monoclinic WMo₅(100) surface (P2/m), 8.2 Å film | DFT (PBEsol) | work function Φ 4.13 eV
TiMoN₂, film with its surfaces parallel to the (10-10) planes, about 7 Å thick, with C for the outermost N | DFT (PBE) | DOS within ~0.2 eV of EF 0.482 states/eV per atom
monoclinic ordered Sc₀.₈Al₀.₂N(100) surface (C2/m), 13.6 Å film | DFT (PBE) | work function Φ 3.24 eV
zinc-blende HfC(110) surface (F-43m), 7.1 Å film | DFT (PBE) | EA 2.95 eV
Mo₂WTe₆, two-dimensional crystal | RPBE (remark: doubtful: it includes the strain energy of another functional's geometry) | alloy formation energy referenced to the corresponding MoTe₂ and WTe₂ sheets -1.341 meV per atom
tetragonal RhO₂(110) surface (P4₂/mnm), 9.5 Å film | r2SCAN meta-GGA | DOS within ~0.2 eV of EF 0.758 states/eV per atom
HfO2 (P42/nmc), (100) surface, 8.9 Å film | PBE0@PBE | ionization potential (IP) 6.68 eV
3R-Nb₂CS₂ | PBE+D3(BJ) | cell volume per atom 15.2 Å³ per atom; vs measured: volume 15.76 Å³/atom (diffraction)